First-principles data

RPA@r2SCAN gives WMoCrC3 [P-6] a ΔHf of -0.09 eV/atom.
r2SCAN+SOC gives intermetallic Ca4Ir3RhAg2 [Cm] an electronic density of states near the Fermi level (within about 0.4 eV) of 0.527 states/eV per atom and an energy relative to the composition-weighted average of Ca2Rh2Ag and Ca2Ir2Ag in their Immm forms of 6.995 meV per atom.
PET-MAD-S 1.6 (machine-learned potential) predicts that strontium hexafluoroplumbate [P312] has a single-crystal elastic constant C44 of 32.96 GPa, a ν_VRH of 0.223, a longitudinal sound velocity vl (polycrystalline) of 2.952 km s⁻¹, a vt (polycrystal) of 1.762 km s⁻¹ and a Debye temperature from elastic constants of 219.6 K.
DFT-PBEsol gives magnesium cadmium mercury oxide (MgCdHg3O5) [P1] an atomic volume of 15.6 Å³/atom.
r2SCAN0 gives ordered Mg0.75Zn0.25O [Cmmm] a computed electronic band gap of 6.55 eV.
DFT (r2SCAN) gives GaAl2NP2 [P3m1] (+1% biaxial strain in the (0001) plane) an atomic volume of 17.2 Å³/atom.
MACE-MPA-0 (machine-learned potential) predicts that Zr6ScGa2C3 [C2/m] has an atomic volume of 17.6 Å³/atom.
r2SCAN+rVV10 gives strontium calcium zirconium oxide (SrCaZr2O6) [Pmc21] an atomic volume of 13.3 Å³/atom.
hybrid DFT (HSE06) predicts that stannite Cu2ZnGeSe4 [I-42m] (+1% biaxial strain in the (001) plane) has an atomic volume of 22.3 Å³/atom. As measured, unstrained Cu2ZnGeSe4 (I-42m) has a volume of 21.73 Å³/atom (diffraction).
DFT (r2SCAN) predicts that intermetallic MgAgInSn [Cm] has a ΔHf of -0.04 eV/atom.
vdW-DF-C09 gives magnesium zinc cadmium selenide (Mg2ZnCdSe4) [I-4] a Debye temperature from elastic constants of 213.0 K.
revTPSS predicts that cobalt platinum boride (CoPtB2) [Amm2] (on the lattice of CoNiB2) has an electronic density of states near the Fermi level (within about 0.2 eV) of 0.341 states/eV per atom and a ⟨vF⟩ of 5.039 10⁵ m/s.
DFT-PBEsol predicts that AgTl2AsTe2 [I-4m2] has an atomic volume of 32.8 Å³/atom.
SevenNet-0 (machine-learned potential) predicts that titanium gold indium carbide (Ti4AuInC2) [P-6m2] has a compression modulus of 124 GPa.
PET-OMat-S (machine-learned potential) predicts that CaNi4SiP2 [P4/mmm] has a G_Hill of 64.44 GPa, a VRH Young's modulus of 165.9 GPa, a single-crystal elastic constant C11 of 235.8 GPa, a single-crystal elastic constant C12 of 67.39 GPa, a single-crystal elastic constant C13 of 90.01 GPa and a single-crystal elastic constant C33 of 205.0 GPa.
PBEsol+DMFT predicts that intermetallic NiCu2 [P-3m1] has a maximum PM-phase persistent d-shell moment of 0.201 μ_B, an instantaneous d-shell moment (maximum over sites) of 1.002 μ_B and a quasiparticle mass renormalization of 1.759.
DFT-PBEsol predicts that intermetallic Ir3Zn [Cmmm] has an atomic volume of 13.9 Å³/atom.
DFT-PBEsol predicts that strontium calcium scandium oxide (SrCaSc4O8) [F-43m] (+1.5% biaxial strain in the (110) plane) (remark: without LO-TO splitting) has a top zone-centre optical mode of 623 cm⁻¹.
DFT-PBEsol gives intermetallic TaNi6Tl [P4/mmm] a ΔHf of -0.16 eV/atom.
AM05 gives potassium beryllium antimonide (KBeSb) [P-6m2] a compression modulus of 32 GPa.
PET-MAD-S 1.6 (machine-learned potential) gives cesium rubidium indium bromide (CsRb2InBr4) [P2/m] (+1.2% uniaxial strain along [010]) a total energy per atom referenced to zero strain of 0.295 meV per atom and an axial stress under uniaxial loading (tensile positive) of 0.169 GPa.
MACE-MPA-0 (machine-learned potential) predicts that cesium potassium rubidium telluride (Cs4K3RbTe4) [P-43m] has an atomic volume of 53.8 Å³/atom.
DFT-PBEsol predicts that SnY3C [Pm-3m] has a conduction-electron mean free path at 300 K of 8.283 nm.
DFT-PBEsol gives L12 Fe3Pt (-1.5% biaxial strain in the (111) plane) (remark: without LO-TO splitting) a top zone-centre optical mode of 304 cm⁻¹.